r2SCAN+rVV10 predicts that GaZr4N2 [Cmcm] has a calculated VBM–CBM gap of 0.00 eV.

r2SCAN+rVV10 gives the (110) surface of zinc-blende GaP [F-43m] a χ (semilocal DFT) of 3.75 eV and an ionisation potential from a semi-local functional of 5.50 eV. Experiment gives the (110) surface of GaP (F-43m) an electron affinity of 3.45 eV (single crystal, (110) face, cleaved surface, approximate preliminary value, photoemission) and an ionisation energy of 6.01 eV ((110) face).

an optimally tuned hybrid (PBE-based, with a spin-orbit correction) gives Cd2B2O5 [P-1] a calculated smallest vertical gap minus fundamental gap at the optimally tuned hybrid level of 0.02 eV.

DFT (PBEsol) gives NiYGe2 [Cmcm] a calculated density of 7.05 g/cm3, an E_hull (compound itself excluded from the hull) of -9 meV/atom and a N(EF) of 0.40 per eV per atom.

BEEF-vdW, on RPBE's structures gives a (100) slab of PbHf3N [Pm-3m] (slab: large) an energy of adsorption Ead of oxygen at the BEEF-vdW level of -3.70 eV.

DFT (r2SCAN) gives VMn2Ge [Fm-3m] a rigidity modulus of 46 GPa and a tensile modulus of 122 GPa.

hybrid DFT (HSE06) gives manganese gallate [Fd-3m] an optical dielectric constant of 3.73, a lowest zone-centre optical mode frequency of 138 cm^-1 and a highest optical phonon frequency for q → 0 including the nonanalytic term of 713 cm^-1.

DFT (r2SCAN) predicts that a neutral O vacancy (V_O) in titanium dioxide-II (O-rich) has a formation energy of 5.74 eV.